First-principles data

Task: estimate the EAM (force field) result for L12 PtAu₃ (+0.5% uniaxial strain parallel to [111]).
Answer: energy relative to the unstrained cell 0.199 meV/atom and uniaxial stress, positive in tension 0.742 GPa

Task: estimate the DFT (PBEsol) result for MgRh6P4 (space group P-6m2).
Answer: calculated band gap 0.00 eV

Task: estimate the PBE+D3(BJ) result for Pb2CaI6 (space group P3m1) (-0.75% biaxial strain in the (0001) plane).
Answer: lattice constant a 4.474 Å, lattice constant c 21.11 Å, density 5.516 g/cm³, mean distance to the nearest neighbour 3.194 Å, shortest distance from I to its first shell of neighbours 3.127 Å and longest distance from I to its first shell of neighbours 3.228 Å

Task: estimate the HSE06@PBE result for cotunnite-type tin dichloride (space group Pnma, No. 62) (biaxially strained by +4.5% in the (100) plane, cell otherwise fixed).
Answer: calculated smallest direct gap 4.175 eV
Experiment gives unstrained SnCl2 (Pnma) a band gap of 3.9 eV (300 K, diffuse reflectance).